DFT results

| crystal | symmetry | case | theory | remark | average volume per atom [Å3/atom] | expt. |
|---|---|---|---|---|---|---|
| monoclinic C6H6F8O6 | C2/c | at 2 GPa | PET-OMat-S+D3(BJ) (machine-learned potential) | doubtful: it relaxed to a cell whose proportions differ from the given one's by over 8% | 9.5 | C6H6F8O6 (C2/c) at ambient pressure: volume 11.06 Å³/atom (293 K, diffraction) |